Simulation summary

* Zr3Pd3Al2Ga [Amm2, orthorhombic], Amm2 order with 50% unlike pairs: r2SCAN reflectivity R(λ = 589 nm) 57.27 %, RI at 589 nm 3.720, 589 nm extinction coefficient 3.542, RI at 193 nm 1.416, 193 nm extinction coefficient 2.011
* α-CTa2: r2SCAN density 14.96 g/cm3, avg. NN distance r_NN 2.192 Å, unit cell dimension a 3.113 Å, c lattice constant 4.946 Å, average distance from the Ta site to its 3 nearest neighbors 2.192 Å [experiment: density 15.1 g/cm³ (298 K), a = 3.091 Å (α, hexagonal)]
* CO2 [P42/mnm, tetragonal]: HSE06 calculated E_g 8.43 eV
* TiPdSi [Pnma, orthorhombic]: HSE03 atomic volume 14.6 Å^3/atom
* K2CdSnBr6 [R3]: PBEsol bulk modulus B 24 GPa
* CdSnCl6 [P312, trigonal]: PBEsol atomic volume 24.2 Å^3/atom
* ScSb3S2Se2Te2 [Cm, monoclinic]: r2SCAN+D3(BJ) calculated min. direct gap 0.724 eV
* Pb2Y2ZnW2O12 [R-3, rhombohedral]: r2SCAN (remark: doubtful: it includes the strain energy of another functional's geometry) formation energy -2.50 eV atom⁻¹
* W2Ru5Al [Amm2]: r2SCAN bulk modulus B 299 GPa
* BiAt3 [R-3, rhombohedral]: DD-r2SCANH calculated E_g 2.55 eV
* Al2B3As3Sb2 [Imm2, orthorhombic], +3% uniaxial strain along [010]: vdW-DF-cx density of states within about 0.2 eV of the Fermi energy 0.112 states/eV per atom
* LaCuNb2O7Cl [P4/mmm, tetragonal]: PBEsol+SOC calculated E_g 0.00 eV
* Hf2SnS3Se3 [P3m1, trigonal]: TASK calculated min. direct gap 2.116 eV
* RhAs [P63/mmc, hexagonal]: PET-OMat-S (machine-learned potential) formation energy -0.39 eV atom⁻¹
* FeCo2Pd [P4/mmm]: r2SCAN-L (remark: doubtful: it includes the strain energy of another functional's geometry) formation energy 0.04 eV atom⁻¹
* C6H3I2NSe3 [P-1, triclinic], -1.5% uniaxial strain along [010]: r2SCAN+D3(BJ) calculated E_g 0.43 eV
* MoP [P-6m2, hexagonal], +3.6% shear strain between [11-20] and [0001]: LDA density of states within about 0.2 eV of the Fermi energy 0.378 states/eV per atom, mean magnitude of the group velocity on the Fermi surface 6.344 10⁵ m/s, energy difference ΔE with respect to the unstrained lattice 10.65 meV atom⁻¹, shearing stress 6.781 GPa
* C14H12N2S4 [P-1, triclinic]: HSEsol (remark: doubtful) electron effective mass m* 1.91 m_e
* Nb2Co5NiAl4 [I4/mmm, tetragonal]: HSE06 density of states within about 0.4 eV of the Fermi energy 0.292 states/eV per atom
* C12H14Cl4N4O2Pt [P-1], at 1.5 GPa: HSE06+D3(BJ) electron effective mass m* 3.17 m_e
* BaZnInGa2 [Imm2, orthorhombic]: PBEsol calculated E_g 0.00 eV
* Ag6GeSO8 [I41/amd, tetragonal], +0.5% biaxial strain in the (001) plane: r2SCAN unit cell dimension a 7.014 Å, c lattice constant 18.16 Å, density 6.541 g/cm3, avg. NN distance r_NN 1.861 Å, shortest bond length from Ge to its first coordination sphere 1.767 Å, distance from Ge to its farthest first-shell neighbor 1.767 Å [experiment: unstrained Ag6GeSO8 (I41/amd): a = 7.149, c = 18.063 Å (diffraction)]
* C2H6Zn [P21/c], at 2 GPa: HSE06+D3 atomic volume 8.4 Å^3/atom [experiment: C2H6Zn (P21/c) at ambient pressure: volume 10.61 Å³/atom (150 K, diffraction)]
* Nb7C2N5 [Immm, orthorhombic], -2% biaxial strain in the (010) plane: r2SCAN distance from N to its farthest first-shell neighbor 2.228 Å, strain perpendicular to the (010) plane 1.046 %